Computed values

Experiment gives NiFe (P4/mmm) a volume of 11.49 Å³/atom (diffraction).
Q: What does DFT (PBEsol) give for NiFe in R-3m?
A: The volume is 10.8 Å³ per atom.

Q: What does DFT-LDA give for Sb(S) in a sheet of MoS2 (dopant: Sb, 12.5%) (remark: doubtful)?
A: The work function is 5.40 eV.